AgLuTe2 (P-3m1) by HSEsol -> calculated widest DOS gap near the Fermi level EF 1.107 eV, calculated electronic gap between occupied and empty levels 1.107 eV
Bi2Ge2Te5 (R3m) by HSE06 -> calculated widest DOS gap near the Fermi level EF 0.448 eV, calculated electronic gap between occupied and empty levels 0.448 eV
AlInN3Sc (P3m1) by r2SCAN -> calculated widest DOS gap near the Fermi level EF 1.364 eV, calculated electronic gap between occupied and empty levels 1.364 eV
CdO8Sc4Zn (F-43m), V_O⁰ (next to 1 Cd and 3 Sc), calculated in a cell of 28 atoms by HSE06 -> calculated widest DOS gap near the Fermi level EF 2.787 eV, calculated electronic gap between occupied and empty levels 2.787 eV
indium orthoniobate (InNbO4) (P2/c), Sr_Nb, site fraction 1/4 by r2SCAN -> calculated widest DOS gap near the Fermi level EF 2.445 eV, calculated electronic gap between occupied and empty levels 0.574 eV
Al4InP5 (Cm) by r2SCAN -> calculated widest DOS gap near the Fermi level EF 1.855 eV, calculated electronic gap between occupied and empty levels 1.855 eV
chalcopyrite AgAlS2 (I-42d), Pt substituting for Al, 1 in 10 by HSE06 -> calculated widest DOS gap near the Fermi level EF 1.226 eV, calculated electronic gap between occupied and empty levels 1.084 eV, M_tot per cell 3 μ_B, highest spin moment of any atom 1.155 μ_B; vs experiment: undoped AgAlS2 (chalcopyrite, I-42d): band gap = 3.13 eV
MgCdZn6O8 (Pm), S substituting for O (site 5 of 8), 1 in 16 by HSE06 -> calculated widest DOS gap near the Fermi level EF 2.161 eV, calculated electronic gap between occupied and empty levels 2.161 eV
chalcopyrite silver indium ditelluride, S_Te, site fraction 1/16 by HSE06 -> calculated widest DOS gap near the Fermi level EF 0.963 eV, calculated electronic gap between occupied and empty levels 0.963 eV; vs experiment: undoped AgInTe2 (chalcopyrite, I-42d): band gap = 0.97 eV (300 K)
CaMg3O4 (Pmmm), neutral O vacancy (site 3 of 3), 32-atom cell by DSH (remark: doubtful) -> calculated widest DOS gap near the Fermi level EF 4.315 eV
Mg2CdZn2O5 (C2), neutral O vacancy (next to 2 Mg and 2 Zn), 30-atom cell by r2SCAN+D3(BJ)-ATM -> calculated widest DOS gap near the Fermi level EF 2.028 eV, calculated electronic gap between occupied and empty levels 2.028 eV
scheelite-type barium molybdate(VI) (I4_1/a), Mg_Mo, site fraction 1/4 by HSE06 (remark: doubtful: the result may owe much to the strain of another method's geometry) -> calculated widest DOS gap near the Fermi level EF 2.382 eV, calculated electronic gap between occupied and empty levels 2.382 eV, M_tot per cell 2 μ_B, highest spin moment of any atom 0.500 μ_B; vs experiment: undoped BaMoO4 (scheelite, I41/a): optical gap = 4.3 eV (powder, solid-state synthesis at 900 C, crystallite size 154 nm, UV-Vis absorption)
α-mercury(II) sulfide, C_S, site fraction 1/12 by CAM-B3LYP (remark: doubtful) -> calculated widest DOS gap near the Fermi level EF 4.107 eV; vs experiment: undoped HgS (α (cinnabar, hexagonal), P3121): band gap = 2.0 eV
Ba3O9Sc2W (P-3m1), Sc_i⁰, calculated in a cell of 30 atoms by LDA -> calculated widest DOS gap near the Fermi level EF 2.042 eV, calculated electronic gap between occupied and empty levels 0.000 eV
Hf3S2Se3Te (Cm), Te_i⁰, calculated in a cell of 27 atoms by N12 -> calculated widest DOS gap near the Fermi level EF 0.339 eV, calculated electronic gap between occupied and empty levels 0.339 eV
SbAs3Te6 (P21/m), Pb substituting for Sb, 1 in 4 by HSE06+D3(BJ) -> calculated widest DOS gap near the Fermi level EF 0.690 eV, calculated electronic gap between occupied and empty levels 0.000 eV
Al2SSi (I-42d) by LDA -> calculated widest DOS gap near the Fermi level EF 1.057 eV, calculated electronic gap between occupied and empty levels 1.057 eV
MgO5TiZr (Cmc2_1), N_O (site 5 of 5), doped with 10% nitrogen by evGW0@r2SCAN -> calculated widest DOS gap near the Fermi level EF 2.565 eV, calculated electronic gap between occupied and empty levels 2.565 eV
high-pressure clinoenstatite (MgSiO3) (C2/c), C substituting for O (4-fold site), 4.17% C by HSE06 -> calculated widest DOS gap near the Fermi level EF 3.563 eV, calculated electronic gap between occupied and empty levels 3.563 eV, M_tot per cell 2 μ_B, highest spin moment of any atom 0.964 μ_B; vs experiment: undoped MgSiO3 (enstatite, Pbca): band gap = 8.8 eV (300 K, normal-incidence specular reflectance)
rutile (titanium(IV) oxide) by HISS -> calculated widest DOS gap near the Fermi level EF 4.100 eV, calculated electronic gap between occupied and empty levels 4.100 eV; vs experiment: band gap = 2.98 eV (powder, diffuse reflectance)
AlCu2GaTe4 (I-4), Hg_Ga, site fraction 1/4 by r2SCAN+D3(BJ)-ATM -> calculated widest DOS gap near the Fermi level EF 0.829 eV, calculated electronic gap between occupied and empty levels 0.000 eV; vs experiment: AlCu2GaTe4 (alloy, I-42d): band gap = 1.42 eV (nanostructure)
AlAs2Ga6P5 (P1), Cd_Ga (site 5 of 6), site fraction 1/12 by HSE06 -> calculated widest DOS gap near the Fermi level EF 1.943 eV, calculated electronic gap between occupied and empty levels 0.000 eV
wurtzite indium mononitride (P6_3mc), Mn_In, doped with 6.25% manganese by HSE06 (remark: doubtful) -> calculated widest DOS gap near the Fermi level EF 0.489 eV; vs experiment: undoped InN (P63mc): band gap = 0.7 eV (approximate)
antiperovskite Ba3OSn by B3LYP -> calculated widest DOS gap near the Fermi level EF 0.576 eV, calculated electronic gap between occupied and empty levels 0.576 eV